formula  space group  system  functional  remark  result  observed
CuCrO2  R-3m  -  r2SCAN+D4  -  cell length a 2.945 Å; c 17.109 Å  a = 2.948, c = 17.033 Å (mcconnellite)
FePS₃  C2/m  -  BLYP  it relaxed far from the starting structure  cell length a 6.036 Å; unit-cell edge length b 10.595 Å; c 11.602 Å; angle between the a and c axes 101.15 degrees  a = 5.947, b = 10.3, c = 6.722 Å (monoclinic C2/m layered, diffraction, on the paper's own axes)
rutile RuO₂  -  -  HSE06  -  m_spin(Ru) 1.07 Bohr magnetons  -
rhombohedral Ni₃S₂  -  -  PBE  -  V/N 13.5 Å^3/atom  volume = 13.50 Å³/atom (diffraction)
Ca3Cr2Si3O12  Ia-3d  -  HSE06+D3  -  V/N 10.6 Å^3/atom  volume = 10.79 Å³/atom (diffraction)
alpha-B₆O  -  -  r2SCAN+D4  -  E_f -0.76 eV atom⁻¹  -
B1 SrS  -  -  r2SCAN+rVV10  -  ωTO(Γ) 191 1/cm  zone-centre TO phonon = 194 cm⁻¹ (NaCl type)
orthorhombic Cu₂ZnSiS₄  -  -  rVV10  -  E_f -0.59 eV atom⁻¹  -
cubic BaZrO₃  -  r²SCAN-relaxed geometry  PBE0  -  computed smallest valence-to-conduction band separation at the same k-point 5.71 eV  smallest direct gap = 5.3 eV (cubic perovskite, Gamma-Gamma)
O'3-NaNiO₂  -  -  r2SCAN+D3  -  V/N 9.6 Å^3/atom  volume = 9.98 Å³/atom (diffraction)
Tl4Ta2S11  P-1  on the r2SCAN+rVV10 structure  an optimally tuned hybrid with spin-orbit coupling  -  computed smallest valence-to-conduction band separation at the same k-point 2.38 eV  -
BiO(IO₃)  Pca2₁  -  PBE  -  E_f -0.73 eV atom⁻¹  -
orthorhombic Cr₇C₃  -  -  PBE0  -  E_f 0.30 eV atom⁻¹  formation enthalpy = -149.2 kJ/mol (298 K, adiabatic oxygen combustion calorimetry)
YNiGe₃  Cmmm  -  PBE0  -  cell length a 4.047 Å; unit-cell edge length b 21.514 Å; c 4.070 Å  a = 4.054, b = 21.52, c = 4.062 Å (orthorhombic SmNiGe3-type, 300 K, Cmmm setting, powder x-ray diffraction with Si reference, on the paper's own axes)
K₂EuSiSe₅  P2₁/c  -  BEEF-vdW  -  E_f -1.12 eV atom⁻¹  -
GdCd₄O(BO₃)₃  Cm  -  r2SCAN+D3  -  E_f -2.25 eV atom⁻¹  -